Simulation summary

Measurements on LiNbO3 (R3c) find a formation enthalpy of -1338 kJ/mol. PBEsol predicts that orthorhombic LiNbO<sub>3</sub> (Pnma, No. 62) (remark: doubtful: it includes the strain energy of another functional's geometry) has a formation energy of -2.56 eV atom⁻¹.

Experimentally, GaP (F-43m) has a volume of 20.24 Å³/atom (diffraction). PBE gives hexagonal GaP (P-6m2, No. 187) a V/N of 18.0 Å3/atom.

r2SCAN gives hexagonal SiGe (P-6m2, No. 187) a calculated direct gap E<sub>g</sub>,dir of 0.819 eV.

GFN1-xTB (tight binding) predicts that monoclinic SiSn (Cm, No. 8) (+1.5% strain applied along the [010] axis) has a V/N of 26.9 Å3/atom.

PET-OMat-S (machine-learned potential) gives a sheet of NiBr2 (-1% uniaxial strain in its plane, at right angles to a shortest lattice vector) an energy difference ΔE with respect to the unstrained lattice of 0.498 meV/atom and a uniaxial stress as force per unit width (positive for tension) of -0.416 N/m.

LAK gives hexagonal NiB (P6<sub>3</sub>/mmc, No. 194) (using the RhB cell parameters) a density of electronic states g(E) within roughly 0.2 eV on either side of the Fermi level of 0.588 states/eV per atom, a mean magnitude of the group velocity on the Fermi surface of 4.247 10⁵ m/s and a largest local magnetic moment (spin contribution) of 0.000 μB.

Measurements on LiF (Fm-3m) find a volume of 8.17 Å³/atom (diffraction). PBE predicts that rock salt LiF has a V/N of 8.6 Å3/atom.

GW (G0W0 from PBEsol) gives GaBP2 (P-4m2) a calculated E<sub>gap</sub> of 1.08 eV.

In experiments on AlN (hexagonal), the band gap is 6.2 eV (300 K, direct). GW (G0W0 from PBE) gives AlN (P63/mmc) a calculated E<sub>gap</sub> of 3.05 eV.

PBE gives tetragonal BiAsSe<sub>4</sub> (I4<sub>1</sub>/a, No. 88) a density of electronic states g(E) within roughly 0.4 eV on either side of the Fermi level of 0.595 states/eV per atom.

WC gives cubic AgCuCoSn (F-43m, No. 216) (P = 5 GPa) (remark: doubtful) a largest local magnetic moment (spin contribution) of 0.289 μB.

PET-MAD-S 1.6 (machine-learned potential) predicts that TiTaNb2N4 (P3m1) (remark: without LO-TO splitting) has a highest phonon wavenumber at q = 0 (without LO–TO splitting) of 687 cm-1.

Experimentally, unstrained ReSTe (F-43m) has a volume of 21.11 Å³/atom (296 K, diffraction). PBE+D3(BJ) predicts that rhombohedral ReSTe (R3m, No. 160) (-1% isotropic strain within the (0001) plane) has a V/N of 19.7 Å3/atom.

PBEsol+D3(BJ) predicts that AlB5N6 (P-62m) (remark: doubtful: it includes the strain energy of another functional's geometry) has a formation energy of -1.16 eV atom⁻¹.

MACE-MPA-0+D3(BJ) (machine-learned potential) predicts that cubic NaBaIn<sub>3</sub>P<sub>4</sub> (P-43m, No. 215) (remark: without LO-TO splitting) has a highest phonon wavenumber at q = 0 (without LO–TO splitting) of 368 cm-1.

r2SCAN predicts that a 2D sheet of TaWS<sub>2</sub>Se<sub>2</sub> (uniaxially strained in-plane by +0.8%, normal to a shortest lattice vector) has a density of electronic states g(E) within roughly 0.2 eV on either side of the Fermi level of 0.390 states/eV per atom, an energy difference ΔE with respect to the unstrained lattice of 0.627 meV/atom and a uniaxial stress as force per unit width (positive for tension) of 0.907 N/m.

r2SCAN+D3(BJ) predicts that trigonal NbW<sub>3</sub>S<sub>7</sub>Se (P3m1, No. 156) (-0.8% strain applied along the [11-20] axis) has a lattice constant a of 3.222 Å, a unit-cell parameter c of 24.81 Å, a mass per unit volume of 7.093 g/cm^3, an average distance from each atom to its closest neighbor of 2.427 Å, a min. S–1NN distance of 2.403 Å and a distance from S to its farthest first-shell neighbor of 2.447 Å.

PBEsol gives Sc2InN3 (P-3m1) (remark: without LO-TO splitting) a highest phonon wavenumber at q = 0 (without LO–TO splitting) of 615 cm-1.

In experiments on unstrained HgSe (F-43m), the highest zone-centre phonon is 132 cm⁻¹ (far-infrared reflectivity). PBE+D3(BJ) predicts that cinnabar-type HgSe (+1.5% isotropic strain within the (0001) plane) (remark: without LO-TO splitting) has a highest phonon wavenumber at q = 0 (without LO–TO splitting) of 211 cm-1.

Measurements on Nb3Al (Pm-3n) find a density of 7.3 g/cm³ (A15) and a = 5.19 Å (powder). PBEsol gives Cr3Si-type Nb<sub>3</sub>Al a mass per unit volume of 7.478 g/cm^3, an average distance from each atom to its closest neighbor of 2.646 Å, a lattice constant a of 5.140 Å and a ⟨d⟩ from the Al site to its 12 NNs of 2.873 Å.

PBE predicts that rhombohedral In<sub>4</sub>S<sub>3</sub>Se<sub>3</sub> (R32, No. 155) (-1.2% isotropic strain within the (10-10) plane) has a lowest Γ-point phonon frequency excluding acoustic modes (imaginary reported as negative) of 47.64 cm-1.

Experiment gives NiO (R-3m) a band gap of 4.0 eV (powder, O K-edge x-ray emission and absorption). SCAN predicts that rhombohedral NiO (R-3m, No. 166) has a calculated E<sub>gap</sub> of 2.58 eV.

PET-OMAD-S (machine-learned potential) gives monoclinic Ga<sub>4</sub>B<sub>3</sub>P<sub>7</sub> (Cm, No. 8) an incompressibility of 106 GPa.

Measurements on ZrPd (Cm) find a formation enthalpy of -122.6 kJ/mol (high-temperature mixing calorimetry at 1400 K). PBE predicts that CsCl-type ZrPd has a formation energy of -0.61 eV atom⁻¹.

PET-OMat-S (machine-learned potential) gives rhombohedral Mg<sub>4</sub>Cd<sub>4</sub>S<sub>5</sub>Se<sub>3</sub> (R3m, No. 160) a lowest Γ-point phonon frequency excluding acoustic modes (imaginary reported as negative) of 21.00 cm-1.

r2SCAN predicts that hexagonal MgReN<sub>2</sub> (P6<sub>3</sub>/mmc, No. 194) has a V/N of 9.8 Å3/atom.

PET-OMat-S (machine-learned potential) predicts that rhombohedral Ti<sub>4</sub>HfCN<sub>4</sub> (R3m, No. 160) has a V/N of 10.2 Å3/atom.

PBEsol gives AgCu2In (F-43m) (at 6 GPa) a V/N of 14.4 Å3/atom.

In experiments on CuAlS2 (I-42d), the electron mass is 0.12 m_e (single crystal, exciton reflectivity analysis). PBE gives chalcopyrite CuAlS<sub>2</sub> (I-42d, No. 122) an electron effective mass of 0.21 m₀.

In experiments on unstrained InAs (sphalerite, F-43m), the density is 5.66 g/cm³. In experiments on unstrained InAs (wurtzite, P63mc), a = 4.274 Å. LDA predicts that WZ InAs (+2.4% isotropic strain within the (11-20) plane) has a lattice constant a of 4.318 Å, a unit-cell parameter c of 7.169 Å, a mass per unit volume of 5.561 g/cm^3, an average distance from each atom to its closest neighbor of 2.629 Å, a min. In–1NN distance of 2.629 Å and a distance from In to its farthest first-shell neighbor of 2.661 Å.

As measured, WO3 (phase not stated) has a Debye temperature of 380 K (1 to 55 K, calorimetric, heat capacity). r2SCAN+rVV10 predicts that tetragonal WO<sub>3</sub> (P4/nmm, No. 129) has an aggregate shear-wave velocity V<sub>S</sub> of 3.834 km/s and a Θ<sub>D</sub> (elastic) of 528.0 K.

MACE-MPA-0 (machine-learned potential) predicts that KLiAu2 (P4/mmm) (at 2 GPa) has a V/N of 21.1 Å3/atom.